{"formula": "cubic ScAgSn", "sg": "F-43m", "experiment": "ScAgSn (P-62m): volume = 20.94 Å³/atom (293 K, diffraction)", "xc": "PET-MAD-S 1.6 (machine-learned potential)", "atomic volume [Å3/atom]": 22.7}